compound  symmetry  method  modulus of elasticity in shear [GPa]  E-modulus [GPa]  measured
niobium indium carbide MAX phase  -  r²SCAN  104  259  -
epsilon-Cu3Sn  Pmmn, No. 59  r²SCAN  46  122  shear modulus 41.69 GPa (293 K, from Young's modulus and Poisson's ratio measured in compression), Young's modulus 123.2 GPa (ultrasonic pulse-echo)
ZrSnF6  P2/c, No. 13  r²SCAN+rVV10  27  69  -
Bi7OsSb24S48  P1, No. 1  r²SCAN+rVV10  17  42  -
Ru3Rh2  P21/m  r²SCAN  195  485  -
GdLu3S6  P21/m, No. 11  r²SCAN  39  101  -
Ni4Si  I4/m, No. 87  r²SCAN  70  191  -
V3WAl2C2  P3m1, No. 156  r²SCAN  138  336  -